DFT results

r2SCAN meta-GGA predicts that a sheet of Sb2Te3 has an electron affinity of 4.17 eV. GW (G₀W₀@PBE) gives argutite (GeO$_2$) a calculated min. direct gap of 3.629 eV. Experiment gives GeO2 (P42/mnm) a band gap of 4.68 eV (rutile). DFT-LDA predicts that YSc$_2$N$_3$ (space group P$\bar{3}$m1, no. 164) has a ΔE$_f$ of -2.16 eV per atom. PET-MAD-S 1.6+D3(BJ) (machine-learned potential) gives TiNF (space group F$\bar{4}$3m, no. 216) a cell volume per atom of 9.7 Å^3/atom. r2SCAN meta-GGA gives TaNbMo4P6 (space group Cm) (-1.5% biaxial strain in the (100) plane) (remark: doubtful: the average over energy may be far from the value at the Fermi level itself, and can even change the other way) an electronic density of states near the Fermi level (within about 0.4 eV) of 0.420 states/eV per atom. PBE+D4 gives Hg2SSe (space group P-4m2) a cell volume per atom of 27.9 Å^3/atom. r2SCAN meta-GGA gives MgCd2Zn3O6 (space group Cm) a lattice parameter a of 12.36 Å, a cell parameter along the b axis of 3.342 Å, a unit-cell edge length c of 7.932 Å, a D$_{calc}$ of 5.655 g/cm^3, an avg. NN distance r$_{NN}$ of 2.009 Å and an angle β between the conventional lattice vectors a and c of 104.1 °. DFT (PBEsol) gives MgGeN$_2$ (space group R$\bar{3}$m, no. 166) (lattice fixed to that of MgSnN$_2$) a G$_H$ of 60.59 GPa, a VRH Young's modulus of 146.3 GPa, a C$_{11}$ of 203.5 GPa, a C$_{12}$ of 59.59 GPa and a C$_{13}$ of -9.75 GPa. DFT (PBEsol) predicts that BaCaCr2O6 (space group P4/mmm) (spins alternating (001) planes) has a total magnetic moment per atom of 0.00 μB/atom. PBE0@PBE gives cristobalite-type BAsO$_4$ (space group I$\bar{4}$, no. 82) (uniaxial strain ∥ [110]: +3%, transverse dimensions constant) a calculated min. direct gap of 7.430 eV. DFT (PBEsol) gives RuCrCN (space group P6$_3$mc, no. 186) (under 7.5 GPa pressure) a calculated E$_g$ of 0.00 eV. DFT-LDA gives a sheet of HfSnS3Se an electronic density of states near the Fermi level (within about 0.2 eV) of 0.126 states/eV per atom. DFT (PBEsol) predicts that half-Heusler ScNiSb has a calculated E$_g$ of 0.28 eV. In the lab, ScNiSb (F-43m) shows a band gap of 0.38 eV (Arrhenius fit of resistivity). r2SCAN meta-GGA gives SiO2 (space group P6222) (+2% uniaxial strain along [0001]) (remark: doubtful) a harmonic average of the effective mass of holes over crystal directions of 2.555 m₀. r2SCAN meta-GGA gives In$_3$BP$_2$As$_2$ (space group R3m, no. 160) an electronic density of states near the Fermi level (within about 0.2 eV) of 0.025 states/eV per atom, a G$_H$ of 30.97 GPa, a VRH Young's modulus of 80.95 GPa, a C$_{11}$ of 102.9 GPa, a C$_{12}$ of 52.28 GPa and a C$_{13}$ of 41.38 GPa. DFT (PBEsol) gives Ce$_2$YScO$_6$ (space group P3m1, no. 156) (under 4 GPa pressure) a total magnetic moment per atom of 0.20 μB/atom. DFT (PBEsol) predicts that Au (space group Fm$\bar{3}$m, no. 225) (remark: doubtful) has a C$_{11}$ of 196.1 GPa, a C$_{12}$ of 168.6 GPa, a ν$_{VRH}$ of 0.433 and a longitudinal sound speed in the polycrystalline material of 3.306 km/s. Experimentally, it has a C11 of 186 GPa (fcc), a C12 of 163.1 GPa (single crystal, 300 K, adiabatic), a Poisson's ratio of 0.42 (hard drawn) and a longitudinal speed of sound of 3240 m/s (293 K, hard-drawn). HSEsol predicts that AgCrS$_2$ (space group R3m, no. 160) (under biaxial strain of -2% in the (0001) plane) has a calculated E$_g$ of 1.68 eV. DFT (PBE) predicts that CoSi (space group Fm$\bar{3}$m, no. 225) has an electronic density of states near the Fermi level (within about 0.2 eV) of 0.759 states/eV per atom and a total energy with respect to the P213 structure of 708.2 meV/atom. DFT (PBE) gives LaNiSnH$_2$ (space group P6$_3$/mmc, no. 194) (-1.5% uniaxial deformation along [0001]) an avg. transverse strain ε$_T$ of 0.315 %. SevenNet-0 (machine-learned potential) gives Zr$_3$GeO$_8$ (space group Pmmm, no. 47) a bulk elastic modulus of 193 GPa. r2SCAN+D3(BJ) gives AlBN2 (space group P-4m2) (+1% biaxial strain in the (110) plane) a calculated E$_g$ of 3.66 eV. DFT (PBE) gives orthorhombic RuTiHf₂N₄ (space group Pmmm, no. 47) (at 2 GPa) an electronic density of states near the Fermi level (within about 0.2 eV) of 0.478 states/eV per atom. PET-OMAD-S (machine-learned potential) gives tetragonal GeS$_2$ (space group I$\bar{4}$2d, no. 122) (under biaxial strain of -1.5% in the (110) plane) a cell volume per atom of 23.1 Å^3/atom. Measurements on unstrained GeS2 (I-42d) find a volume of 22.88 Å³/atom (diffraction). DFT-LDA gives Hg5Se2Te3 (space group I-4m2) (remark: without LO-TO splitting) a top zone-centre optical mode of 162 cm⁻¹. SevenNet-l3i5 (machine-learned potential) predicts that Fe$_2$SeTe (space group P$\bar{6}$m2, no. 187) has a cell volume per atom of 16.9 Å^3/atom. revPBE predicts that a two-dimensional structure of TiSSe has an E$_{vac}$ − E$_{VBM}$ of 6.23 eV. vdW-DF-cx gives CrVTe4 (space group P2/m) (+5.4% shear strain between [010] and [001]) an electronic density of states near the Fermi level (within about 0.2 eV) of 0.739 states/eV per atom, a spin polarization near the Fermi level of 67.93 %, a largest atomic spin magnetic moment of 2.727 Bohr magnetons, a strain energy of 5.603 meV/atom and a tangential stress of 1.294 GPa. LAK gives BaAl$_2$SnO$_6$ (space group R32, no. 155) (under 7.5 GPa pressure) a calculated min. direct gap of 0.983 eV. DFT (PBEsol) gives wurtzite GaN (under 12 GPa pressure) a lattice parameter a of 3.122 Å, a unit-cell edge length c of 5.089 Å, a D$_{calc}$ of 6.474 g/cm^3, an avg. NN distance r$_{NN}$ of 1.909 Å, a shortest Ga nearest-neighbour distance of 1.909 Å and a maximum first-shell Ga–neighbour separation r$_{max}$ of 1.915 Å. When GaN (hexagonal, P63mc) at ambient pressure is measured, a = 3.19, c = 5.19 Å. When GaN (wurtzite, P63mc) at ambient pressure is measured, the density is 6.1 g/cm³ (300 K). DFT (PBEsol) predicts that WMoGeSi$_3$ (space group Amm2, no. 38) (under biaxial strain of +0.5% in the (100) plane) (remark: doubtful) has an electronic density of states near the Fermi level (within about 0.2 eV) of 0.111 states/eV per atom. DFT (PBEsol) predicts that cubic ReO3 (space group Pm-3m) (at 10 GPa) (remark: doubtful) has an electronic density of states near the Fermi level (within about 0.2 eV) of 0.212 states/eV per atom.